Computed values

HSE06@PBE gives Ag2Ge2O3 (R-3m) (at 3 GPa) a calculated band gap Eg of 2.13 eV.
GW (G₀W₀@PBE) gives SnF4 (I4/mmm) a calculated band gap Eg of 6.36 eV.
PBE+D3(BJ) predicts that In2SeS (P-6m2) (at 0.5 GPa) has a calculated band gap Eg of 0.40 eV.
revPBE predicts that SnSiO4 (I4_1md, tetragonal) has a calculated band gap Eg of 2.22 eV.
GW (G₀W₀@PBE) predicts that rock-salt KF has a calculated band gap Eg of 10.27 eV. When it is measured, the band gap is 10.9 eV (rocksalt, 80 K, direct, Γ15(3/2)-Γ1 interband threshold, optical absorption).
GGA-PBEsol predicts that NiCo2VSi2 (P2_1/m, monoclinic) has a calculated band gap Eg of 0.00 eV.
GGA-PBEsol predicts that ZnHg4Se5 (R3m, rhombohedral) ((0001) in-plane biaxial strain of +0.5%) has a calculated band gap Eg of 0.00 eV.
GGA-PBEsol predicts that HfSn3O8 (P2, monoclinic) has a calculated band gap Eg of 2.23 eV.
BLYP gives MnZr3Hf4 (Pmm2, orthorhombic) a calculated band gap Eg of 0.00 eV.
HSE06@PBE gives MoSSe (P63mc) a calculated band gap Eg of 1.14 eV. Measurements on MoSSe (Janus 1H monolayer, P3m1) find an optical gap of 1.75 eV (monolayer, 77 K, photoluminescence).
vdW-DF2 predicts that W2NbTaS8 (P1, triclinic) ((100) in-plane biaxial strain of -2%) has a calculated band gap Eg of 0.00 eV.
GGA-PBE predicts that GaInSe2 (I222, orthorhombic) (remark: doubtful: the gap is so narrow that the bands may be crossed or inverted) has a calculated band gap Eg of 0.06 eV.
GGA-PBEsol predicts that GaCuSSe (P3m1, trigonal) (+0.75% [0001] uniaxial strain) has a calculated band gap Eg of 0.00 eV. As measured, unstrained GaCuSSe (I-42d) has a band gap of 2.08 eV (experimental value quoted from Samanta).
GW (G₀W₀@PBE) gives MoWSe2Te2 (P3m1, trigonal) ((0001) in-plane biaxial strain of -1%) a calculated band gap Eg of 0.99 eV.
AM05 gives CdSn3S4 (R-3m) (+1.5% uniaxial strain along [0001]) (remark: doubtful: the gap is so narrow that the bands may be crossed or inverted) a calculated band gap Eg of 0.12 eV.
rSCAN gives Hg3CdS2Te2 (P4/mmm) (at 3 GPa) a calculated band gap Eg of 0.00 eV.
GGA-PBE gives Ni2CoFe (Pmm2, orthorhombic) (uniaxial ε_[001] = +1%, ε⊥ = 0) a calculated band gap Eg of 0.00 eV.
GW (G₀W₀@PBE) gives InBr (Cmcm, orthorhombic) (-2% [100] uniaxial strain) a calculated band gap Eg of 1.99 eV. Experiment gives unstrained InBr (Cmcm) a band gap of 2.13 eV (single crystal, 2 K, wavelength-modulated absorption).
HSE gives NbNiO4 (P2/c, monoclinic) a calculated band gap Eg of 1.59 eV.
HSE06@PBE predicts that Cd3S2Se (P31m, trigonal) has a calculated band gap Eg of 1.80 eV.
HSE06@PBE gives MgCdZnO3 (P3m1) (-3% biaxial strain in the (0001) plane, other dimensions held) a calculated band gap Eg of 2.95 eV.
HSE06@PBE gives LaSO (Cmce, orthorhombic) (under biaxial strain of -2.25% in the (001) plane, other dimensions fixed) a calculated band gap Eg of 2.59 eV. As measured, LaSO (Cmce) has an optical gap of 2.56 eV (the onset of absorption within the sulphur pairs, at an unstated temperature, by diffuse reflectance, on a powder).
AM05 predicts that Nb3TaP4 (Pm, monoclinic) (uniaxial ε_[001] = +1%, ε⊥ = 0) has a calculated band gap Eg of 0.00 eV.
HSE06@PBE predicts that CaCH2O3Cl (C2/m) (-1% biaxial strain in the (001) plane) has a calculated band gap Eg of 5.20 eV.